MgY$_2$Rh$_2$ [Immm, no. 71], P = 3 GPa; r²SCAN+SOC; atomic volume 20.2 Å3/atom
K2MgZnAu2Se4 [C222]; PET-OMat-S+D3(BJ) (machine-learned potential); atomic volume 25.9 Å3/atom
CuAu-ordered CuInS2 [P-4m2]; r2SCAN; atomic volume 21.2 Å3/atom [measured: CuInS2 (I-42d): volume = 21.04 Å³/atom (diffraction)]
Cu$_3$TaS$_4$ (copper tantalum sulfide) [P-43m, no. 215]; revTPSS; atomic volume 18.6 Å3/atom
LiSrP [Cmcm, no. 63]; PET-OMAD-S (machine-learned potential); atomic volume 21.5 Å3/atom
BaAg2SiSe4 [I-42m]; PBEsol; atomic volume 25.2 Å3/atom
SmIr$_2$Si$_2$ [I4/mmm, no. 139]; PBEsol; atomic volume 16.6 Å3/atom
Sc$_5$Nb$_2$O$_{12}$ [C2/m, no. 12], biaxial ε$_∥$ = -0.5%, (100) plane; r2SCAN; atomic volume 11.5 Å3/atom
MnNiCu$_2$ [I-4m2, no. 119]; PBEsol; atomic volume 11.4 Å3/atom
Ga2TeS [R3m]; HSE06; atomic volume 22.1 Å3/atom
ScSn [Cmcm, no. 63]; LDA; atomic volume 22.2 Å3/atom
CsNdO$_2$ [R-3m, no. 166]; r2SCAN; atomic volume 20.0 Å3/atom [measured: CsNdO2 (P63/mmc): volume = 20.03 Å³/atom (diffraction)]
Rb$_2$AgIrF$_6$ [Fm-3m, no. 225]; PET-OMAD-S (machine-learned potential); atomic volume 16.6 Å3/atom
CuNiSb [P4/nmm]; HSE06; atomic volume 15.5 Å3/atom
CsErS$_2$ [R-3m, no. 166], biaxial ε$_∥$ = -1.2%, (0001) plane; r2SCAN; atomic volume 28.2 Å3/atom
K2PtSe2 [Immm]; PBEsol; atomic volume 26.2 Å3/atom
La$_4$CuGa [P4/mmm, no. 123]; PBEsol; atomic volume 27.0 Å3/atom
Mg$_2$CdZn$_3$Te$_6$ [P3m1, no. 156]; LDA; atomic volume 30.2 Å3/atom
HfPtNiZn [F-43m], +2% biaxial strain in the (111) plane; HSE12+SOC; atomic volume 15.5 Å3/atom
Cu$_6$SnWSe$_8$ [F-43m, no. 216]; PET-MAD-S 1.6 (machine-learned potential); atomic volume 22.5 Å3/atom
ordered Si$_{0.5}$Sn$_{0.5}$ [P3m1, no. 156], biaxial ε$_∥$ = +2.4%, (10-10) plane; PBEsol; atomic volume 27.6 Å3/atom
SO$_3$ (sulfuric anhydride) [P2$_1$/c, no. 14]; PET-OMat-S+D3(BJ) (machine-learned potential); atomic volume 13.5 Å3/atom [measured: volume = 13.78 Å³/atom (diffraction)]
TaNb$_3$Ti$_2$C$_3$ [P3m1, no. 156]; r2SCAN; atomic volume 13.7 Å3/atom
Hf$_3$SnSe$_6$Te$_2$ [P2/m, no. 10]; HSE06+D3(BJ); atomic volume 25.7 Å3/atom